Calculated properties

[DFT-PBEsol] potassium sodium cobalt selenide (KNaCo4Se4) (C2/m, monoclinic): N(E) within ~0.2 eV of E_F = 0.804 states/eV per atom, spin polarization around the Fermi energy = 29.40 %, highest spin magnetic moment among all atomic sites = 0.919 Bohr magnetons
[DFT-PBE] Ge2Sn2S2TeSe (Pmm2): ρ = 5.227 g/cm³, average nearest-neighbor distance = 2.728 Å, unit-cell parameter a = 4.076 Å, cell parameter along the b axis = 5.956 Å, c = 17.10 Å, average nearest-neighbor distance at the 6-coordinate Ge site = 2.970 Å
[PET-OMAD-S (machine-learned potential)] Al7As3Sb4 (Cm, monoclinic): heat of formation = -0.23 eV atom⁻¹
[DFT-PBE] LiC (Immm), +2% biaxial strain in the (001) plane: longest C–X distance (X = first-shell neighbor) = 1.260 Å, ε_zz (z normal to the (001) plane) = -0.596 %
[DFT-PBE] strontium tin titanium oxide (Sr2SnTiO6) (Amm2, orthorhombic): ρ = 5.524 g/cm³, average nearest-neighbor distance = 2.099 Å, unit-cell parameter a = 7.997 Å, cell parameter along the b axis = 5.721 Å, c = 5.754 Å, average nearest-neighbor distance at the 6-coordinate Sn site = 2.042 Å
[DFT-PBE] FeClI, 2D form: computed energy band gap = 0.00 eV
[PBEsol0] Al2AsBi (R3m, rhombohedral), at the lattice parameters of Al2AsSb: computed energy band gap = 0.95 eV
[WC] VSeO5 (Pnma): magnetic moment = 0.14 μB per atom
[DFT (r2SCAN)] B11 TiAg, +1.5% biaxial strain parallel to (001) (remark: doubtful): mean carrier speed at the Fermi energy = 3.168 10⁵ m/s
[DFT-PBE] LuIn3 (Pm-3m): B_0 = 53 GPa
[DFT-PBEsol] scandium lead tantalum oxide (ScPb2TaO6) (Amm2, orthorhombic): computed lowest direct band-gap energy E_dir = 2.837 eV
[PET-OMAD-S (machine-learned potential)] magnesium gallium arsenide (MgGa2As2) (Cmmm, orthorhombic): average volume per atom = 20.2 Å^3/atom
[MACE-MPA-0+D3(BJ) (machine-learned potential)] lead aluminum zirconium oxide (PbAl2ZrO6) (Imm2, orthorhombic): heat of formation = -2.82 eV atom⁻¹
[DFT (r2SCAN)] TiTaNi2Si4 (P2/m) (remark: doubtful: it includes the strain energy of another functional's geometry): heat of formation = -0.40 eV atom⁻¹
[PW91] Ba2PbGeF12 (C2/m, monoclinic), -3% strain applied along the [010] axis: hole effective mass (harmonic mean over directions) = 3.685 m_e, strain-induced change in total energy = 2.118 meV atom⁻¹, uniaxial stress σ (positive in tension) = -1.329 GPa
[PET-OMAD-S (machine-learned potential)] KNaTiO3 (C2/c), -1.5% uniaxial strain along [010]: average volume per atom = 14.1 Å^3/atom
[DFT-PBEsol] CuPbBi2 intermetallic (P4/mmm, tetragonal): ρ = 11.25 g/cm³, average nearest-neighbor distance = 3.059 Å, unit-cell parameter a = 3.342 Å, c = 9.102 Å, average nearest-neighbor distance at the 14-coordinate Cu site = 3.299 Å
[DFT-PBEsol] Li2FeO2 (Immm): B_0 = 100 GPa
[DFT-PBEsol] m-zirconium(IV) oxide, +2% strain applied along the [010] axis: average volume per atom = 11.7 Å^3/atom; vs lab value: unstrained ZrO2 (P21/c): volume = 11.72 Å³/atom (diffraction)
[DFT (LDA)] orthorhombic germanium(II) sulfide: hole effective mass (harmonic mean over directions) = 0.520 m_e; vs lab value: hole mass = 1.59 m_e (orthorhombic layered, along b, 77 K, ARPES)
[MACE-MPA-0 (machine-learned potential)] zinc cadmium nickel oxide (ZnCdNi4O8) (F-43m, cubic): average volume per atom = 10.8 Å^3/atom
[LDA (VWN)] Cd4S3Se (C2/m): N(E) within ~0.2 eV of E_F = 0.112 states/eV per atom
[WC] scandium tin germanide (ScSn3Ge4) (Pm-3m, cubic): computed energy band gap = 0.00 eV
[RPBE] YCo5 intermetallic (P6/mmm, hexagonal), -1.5% biaxial strain parallel to (0001): N(E) within ~0.2 eV of E_F = 1.453 states/eV per atom, spin polarization around the Fermi energy = -77.45 %, highest spin magnetic moment among all atomic sites = 1.560 Bohr magnetons; vs lab value: unstrained YCo5 (CaCu5 type, P6/mmm): ordered moment = 1.72 μB (for Co, 3g site, neutron diffraction)